{"compound": "TiCo6Ge6", "space_group": "P6/mmm", "system": "-1% uniaxial strain along [11-20]", "method": "r2SCAN", "volume [Å^3/atom]": 12.5}
{"compound": "hexagonal WC", "space_group": "P-6m2, hexagonal", "system": "+2.4% axial strain in the [1-100] direction", "method": "r2SCAN", "strain averaged over the two transverse directions [%]": -0.483}
{"compound": "NbNi2", "space_group": "P63/mmc, hexagonal", "system": "(0001) in-plane biaxial strain of -3%", "method": "SCAN+rVV10", "density of states within about 0.4 eV of the Fermi energy [states/eV per atom]": 1.245}
{"compound": "MoPtGe", "space_group": "Pnma, orthorhombic", "method": "PBEsol", "density of states within about 0.4 eV of the Fermi energy [states/eV per atom]": 0.742, "shear modulus (VRH average) [GPa]": 76.77, "modulus of elasticity (Hill average) [GPa]": 207.5, "VRH Poisson's ratio": 0.352, "longitudinal wave velocity of the polycrystalline aggregate [km s⁻¹]": 4.997, "polycrystalline transverse sound velocity [km s⁻¹]": 2.390}
{"compound": "ordered Zr0.25Ti0.75O2", "space_group": "Pm, monoclinic", "system": "+2.4% axial strain in the [010] direction", "method": "SG4", "electron band mass [m₀]": 2.87}
{"compound": "C6H12N3OP", "space_group": "R3m, rhombohedral", "method": "HSE06+D3", "electron band mass [m₀]": 1.03}
{"compound": "In2MnZnF6", "space_group": "Fm-3m, cubic", "system": "-3% axial strain in the [110] direction", "method": "PBEsol", "largest local spin magnetic moment μ_spin [μ_B]": 4.521, "MAE (positive for easy axis) [meV/atom]": 0.000, "MAE per unit volume (positive for easy-axis anisotropy) [MJ/m³]": -0.003, "orbital magnetic moment of the most magnetic element [μ_B]": 0.000, "strain energy [meV/atom]": 2.907, "uniaxial stress (+ tensile, − compressive) [GPa]": -1.966}
{"compound": "Pd2NiSiGe2", "space_group": "P-4m2, tetragonal", "method": "SG4", "calculated VBM–CBM gap [eV]": 0.00}
{"compound": "C4H9NO4Se", "space_group": "Pc, monoclinic", "system": "under an applied pressure of 2 GPa", "method": "HSE06+D3", "longest O bond length in the first coordination shell [angstrom]": 1.270, "ΔV/V [%]": -9.126}
{"compound": "willemite-II Si3N4", "space_group": "I-43d", "experimental value": "Si3N4 (P63/m): volume = 10.39 Å³/atom (200 K, diffraction)", "method": "GFN1-xTB (tight binding)", "volume [Å^3/atom]": 10.4}
{"compound": "YZrFeGe2", "space_group": "C2/m, monoclinic", "method": "r2SCAN", "formation energy from the elements [eV per atom]": -0.59}
{"compound": "C40 VSi2", "space_group": "P6222, hexagonal", "experimental value": "volume = 12.82 Å³/atom (diffraction)", "method": "PET-OMat-S (machine-learned potential)", "volume [Å^3/atom]": 12.8}
{"compound": "Au8Mg3", "space_group": "C2/m, monoclinic", "method": "PET-OMat-S (machine-learned potential)", "formation energy from the elements [eV per atom]": -0.44}
{"compound": "Co5Fe", "space_group": "Cmmm, orthorhombic", "system": "at the lattice parameters of Cu5Fe", "method": "HSE06", "remark": "doubtful: the cell isn't fully relaxed", "net magnetization [μ_B/atom]": 2.13}
{"compound": "Pb4SnSTe4", "space_group": "R-3m, rhombohedral", "method": "HSE06", "calculated lowest direct band-gap energy E_dir [eV]": 0.813}
{"compound": "GaS", "space_group": "R-3m, rhombohedral", "system": "under biaxial strain of +2% in the (10-10) plane, other dimensions fixed", "method": "HSE06+D3", "average distance from each atom to its closest neighbor [angstrom]": 2.333, "shortest Ga–neighbor distance in the first coordination shell [angstrom]": 2.333, "longest Ga bond length in the first coordination shell [angstrom]": 2.455}